Calculated properties

Crystal & Symmetry & Case & Method & Remark & Result & measured \\
\hline
Y2OS2 & P2_1/c, No. 14 & (001) face, thickness t = 13.4 Å & HSE03 & - & calculated minimum direct band gap 3.416 eV & - \\
PtOF2 & Pca2_1, No. 29 & atomically thin sheet, number of layers: 2 & r²SCAN+D3(BJ) & - & calculated minimum direct band gap 1.041 eV & - \\
Ga2AsSb & Pmn2_1, No. 31 & (100) face, thickness t = 8.3 Å & DFT-HSE06 & - & calculated minimum direct band gap 1.499 eV & bulk GaAs0.5Sb0.5 (alloy, F-43m): band gap = 0.81 eV \\
Ga3N2P & Cmc2_1, No. 36 & - & DFT-HSE06 & - & calculated minimum direct band gap 2.902 eV & - \\
SiSn & Fmmm, No. 69 & (001) face, slab thickness 11.0 Å, H-passivated & DFT-r2SCAN & - & calculated minimum direct band gap 0.190 eV & - \\
SnZn2SiAs4 & I-42m, No. 121 & (100) face, thickness t = 14.2 Å & r²SCAN+D3(BJ) & - & calculated minimum direct band gap 0.422 eV & - \\
PdCsBr3 & C2/c, No. 15 & (110) face, thickness t = 19.0 Å & DFT-HSE06 & - & calculated minimum direct band gap 2.348 eV & - \\
CdSr2PAs & Cmc2_1, No. 36 & (110) face, thickness t = 12.6 Å & DFT (LDA) & - & calculated minimum direct band gap 0.550 eV & - \\
YSeF & P4/nmm, No. 129 & - & DFT-HSE06 & - & calculated minimum direct band gap 1.806 eV; direction-averaged hole mass mh (harmonic mean) 0.427 mₑ & - \\
Cs2SiH6 & Fm-3m & (110) surface, 8.9 Å film & DFT-HSE06 & - & calculated minimum direct band gap 3.266 eV & - \\
Ag3CsSe2 & C2/m, No. 12 & - & DFT-HSE06 & - & calculated minimum direct band gap 0.988 eV & - \\
CdCaBaSb2 & Cmc2_1, No. 36 & (100) face, thickness t = 7.1 Å & DFT-HSE06 & - & calculated minimum direct band gap 0.812 eV & - \\
MgCuAs & - & (11-20) film, about 8 Å thick (on the ordered crystal's own axes), with Zn for the outermost Mg & DFT-HSE06 & - & calculated minimum direct band gap 0.501 eV & - \\
Zn2HgMgS4 & R3m, No. 160 & - & DFT-r2SCAN & - & calculated minimum direct band gap 1.415 eV & - \\
CuKTe & P6_3/mmc, No. 194 & (11-20) face, thickness t = 11.0 Å & HSE12s & - & calculated minimum direct band gap 2.276 eV & - \\
CsZnBr3 & C2/m & (001) surface, 17.4 Å film & DFT-PBEsol & - & calculated minimum direct band gap 3.783 eV & - \\
Al2In3P5 & C2/m, No. 12 & (010) face, thickness t = 3.7 Å & DFT-PBEsol & doubtful: the gap is so narrow that the bands may be crossed or inverted & calculated minimum direct band gap 0.136 eV & Al2In3P5 (alloy, P63mc): band gap = 2.23 eV (nanostructure, 300 K, photoluminescence) \\
SrLiP & P6_3/mmc, No. 194 & (11-20) face, thickness t = 6.5 Å & GW (G0W0@r²SCAN) & - & calculated minimum direct band gap 1.775 eV & - \\
Hg3Cd2S2Te3 & R3m, No. 160 & (11-20) face, thickness t = 4.4 Å & HISS & - & calculated minimum direct band gap 2.535 eV & - \\
AlGaAsSb & R3m, No. 160 & (11-20) face, thickness t = 8.4 Å & DFT (LDA) & - & calculated minimum direct band gap 1.202 eV & - \\
GaScN2 & R-3m, No. 166 & (10-10) face, thickness t = 5.4 Å & DFT-HSE06 & - & calculated minimum direct band gap 1.820 eV & - \\
RhNaRb2Cl6 & P-3m1, No. 164 & - & DFT-HSE06 & - & calculated minimum direct band gap 3.660 eV & - \\
Al2GaAsSb2 & I-4m2, No. 119 & (100) face, thickness t = 10.6 Å & HISS & - & calculated minimum direct band gap 1.595 eV & - \\
RaPbTeO6 & P312 & - & HSE12s & - & calculated minimum direct band gap 3.575 eV & - \\